## tin(II) selenide (#186)
TPSS results
remark: doubtful: it includes the strain energy of another functional's geometry
E_form: -0.42 eV atom⁻¹
experimental value: SnSe (Pnma): formation enthalpy = -88.7 kJ/mol

## CaZnSn (#216)
PET-MAD-S 1.6 (machine-learned potential) results
shear modulus (VRH average): 28.27 GPa
Young's modulus (Voigt–Reuss–Hill average): 70.30 GPa
elastic stiffness c11: 89.72 GPa
elastic stiffness c12: 23.59 GPa
elastic stiffness c44: 25.46 GPa
isotropic Poisson ratio (VRH): 0.243

## AgIn2Sn (#8)
DFT-HSE06 results
avg. Fermi velocity v_F: 9.531 10⁵ m/s

## Sn4Si3C (P3m1), +1.5% biaxial strain in the (0001) plane
DFT (LDA) results
N(E) within ~0.2 eV of E_F: 0.141 states/eV per atom

## Cs2SI3ClBr2 (Fmm2)
PET-MAD-S 1.6 (machine-learned potential) results
compression modulus: 11 GPa

## L12 MnNi3 (#221), uniaxially strained by +2% along [001]
HISS results
remark: doubtful: the run may have ended in a false, metastable or unconverged electronic or spin state
magnetization M: 1.49 Bohr magnetons per atom
experimental value: unstrained MnNi3 (Cu3Au(L1_2) type, ordered, Pm-3m): saturation moment per atom = 1.1 μB (extrapolated to 0 K, highest reported value)

## Cd5ZnSeS3Te2 (Cm)
HISS+SOC results
calculated bandgap energy: 1.58 eV

## Ca6Mg3AgAu2 (#65)
MS0 results
E_form: -0.35 eV atom⁻¹

## SrAg2Al3 (#191)
PET-MAD-S 1.6 (machine-learned potential) results
remark: without LO-TO splitting
maximum zone-center phonon frequency (no LO-TO splitting): 318 1/cm

## ordered Mg0.75Hg0.25Te (#215), uniaxially strained by -1.5% along [001]
AM05 results
total energy per atom referenced to zero strain: 0.452 meV per atom
uniaxial tensile stress (negative in compression): -0.285 GPa

## Lu2Se3 (C2/m)
DFT (LDA) results
cell volume per atom: 25.0 Å³ per atom

## Ti2RhPdGa2 (#187)
PET-OMAD-S (machine-learned potential) results
E_form: -0.71 eV atom⁻¹

## SnTaNbO6 (#8)
SevenNet-l3i5 (machine-learned potential) results
lowest zone-centre optic mode frequency (negative when imaginary): -73.30 1/cm

## VTi2SiC4 (P3m1), -1% uniaxial strain along [11-20]
DFT-r2SCAN results
remark: without LO-TO splitting
maximum zone-center phonon frequency (no LO-TO splitting): 791 1/cm

## CsTlSnCl5Br (Imm2)
r2SCANh results
calculated bandgap energy: 3.43 eV

## Na2Cd2F4BrCl (#107)
DFT-HSE06 results
calculated minimum direct energy gap: 4.348 eV

## ScTe (P-6m2)
DFT-PBEsol results
cell volume per atom: 24.5 Å³ per atom
experimental value: ScTe (P63/mmc): volume = 24.71 Å³/atom (293 K, diffraction)

## Au3Ag4 (Immm), +2.4% uniaxial strain along [010]
EAM (force field) results
remark: without LO-TO splitting
maximum zone-center phonon frequency (no LO-TO splitting): 165 1/cm

## TlCdF2Cl (#99)
DFT (LDA) results
cell volume per atom: 19.6 Å³ per atom

## Y3LiCu2 (#123)
r2SCAN+D3(BJ)+SOC results
cell volume per atom: 21.9 Å³ per atom

## BaAu (#194)
TM results
N(E) within ~0.2 eV of E_F: 0.660 states/eV per atom
avg. Fermi velocity v_F: 4.521 10⁵ m/s

## ordered Sr0.5Ba0.5O2 (#12)
DFT-PBEsol results
v_t (polycrystal): 2.762 km s⁻¹
Debye temperature from elastic constants: 373.0 K

## Y3AlN (#221), +0.8% equibiaxial strain in (111)
TM results
cell volume per atom: 21.7 Å³ per atom

## barium magnesium fluoride (#63)
r2SCAN+D3(BJ) results
remark: doubtful: it includes the strain energy of another functional's geometry
E_form: -4.04 eV atom⁻¹